Simulation summary

Calculations on chlorine on the fluorine site (site 2 of 3) in CsF$_{7}$Y$_{2}$ (Cmmm) (on 1 of 21 sublattice sites) with HISS yield a calculated widest gap near the Fermi level of 8.827 eV and a calculated gap between filled and empty levels of 8.827 eV. With DD-PBE0, we obtain for gold on the beryllium site in B3 beryllium selenide (on 1 of 27 sublattice sites) a calculated widest gap near the Fermi level of 2.325 eV and a largest spin moment on one atom of 0.213 μB. Measurements on undoped BeSe (adamantine, F-43m) find a band gap of 4.3 eV (300 K). With r2SCAN+rVV10, we obtain for Hf$_{2}$O$_{11}$Pb$_{4}$SeTi$_{2}$ (P1) (two widely spaced dopants) a calculated widest gap near the Fermi level of 2.931 eV and a calculated gap between filled and empty levels of 2.931 eV. Calculations on Te substituting for Se in TiSn3S6Se2 (C2) (1 in 4) with DD-PBE0+SOC yield a calculated widest gap near the Fermi level of 0.539 eV and a calculated gap between filled and empty levels of 0.539 eV. With r2SCANh, we obtain for the neutral arsenic self-interstitial in AsClSr$_{2}$ (R$\bar{3}$m) (28-atom simulation cell) a calculated widest gap near the Fermi level of 1.608 eV, a calculated gap between filled and empty levels of 0.000 eV, a net spin moment of the cell of 1 μB and a largest spin moment on one atom of 0.209 μB. With HSE06, we obtain for a neutral Se vacancy (site 2 of 3) in a sheet of HfSeTe (27-atom cell) a calculated widest gap near the Fermi level of 0.676 eV. With r2SCANh, we obtain for kesterite CZGeS (I$\bar{4}$) a calculated widest gap near the Fermi level of 1.721 eV and a calculated gap between filled and empty levels of 1.721 eV. In experiments on Cu2ZnGeS4 (I-4), the band gap is 2.25 eV (single crystal, spectroscopic ellipsometry at room temperature). Calculations on a neutral lutetium antisite on the barium site (site 2 of 2) in Ba$_{2}$InLuSe$_{5}$ (P2$_{1}$) (36-atom simulation cell) with HSE06 yield a calculated widest gap near the Fermi level of 1.972 eV and a calculated gap between filled and empty levels of 0.000 eV. Calculations on a neutral lithium monovacancy in tavorite FFeLiO$_{4}$S (P$\bar{1}$) (32-atom simulation cell) with PBEsol yield a calculated widest gap near the Fermi level of 1.375 eV and a calculated gap between filled and empty levels of 0.000 eV. Calculations on a neutral sodium monovacancy (site 1 of 2) in F$_{7}$Na$_{2}$NiV (Imma) (44-atom simulation cell) with HSE06 (remark: not the ground state; doubtful) yield a calculated widest gap near the Fermi level of 1.204 eV. Calculations on a neutral boron monovacancy (site 5 of 5) in AlAsB$_{5}$P$_{5}$ (Pm) (24-atom simulation cell) with HSE06 yield a calculated widest gap near the Fermi level of 0.296 eV and a calculated gap between filled and empty levels of 0.000 eV. With r2SCAN, we obtain for Zr substituting for Ta in KGeTaS5 (P-1) (1 in 6) a calculated widest gap near the Fermi level of 1.406 eV and a calculated gap between filled and empty levels of 0.000 eV.